Formula, Symmetry, Case, Theory, Remark, Mean atomic volume [Å^3/atom], lab value
YAgSTe, Pmm2, -1% equibiaxial strain in (001), DFT (LDA), -, 23.6, -
GeC, R-3m, -, GFN1-xTB (tight binding), -, 12.9, -
SnSi3Ge4, R3m, -, DFT-PBEsol, -, 23.5, -
cubic lanthanum(III) hydride, -, [110] axis strained uniaxially by -1%, revPBE, -, 11.0, -
Cd (elemental cadmium), R-3m, -, PET-MAD-S 1.6 (machine-learned potential), doubtful: it relaxed to a cell whose proportions differ from the given one's by over 8%, 21.3, Cd (P63/mmc): volume = 21.59 Å³/atom (diffraction)
Nb3VSe4Te4, P3m1, -, PBE+D3(BJ), -, 22.3, -
BiSbS3, Cc, -, DFT-PBE, -, 29.3, -
Zn2SeTe, P-4m2, -, MACE-MPA-0 (machine-learned potential), -, 26.7, -
SnGeSSe, R3m, -, PET-OMAD-S (machine-learned potential), -, 22.8, -
Cd2Zn2Se2TeS, P3m1, -, DFT (r2SCAN), -, 26.3, -
Cd2HgTe3, Imm2, -, DFT-PBE, -, 36.5, -
Pt3Cd3ZnSn, Pmm2, -, DFT (LDA), -, 16.9, -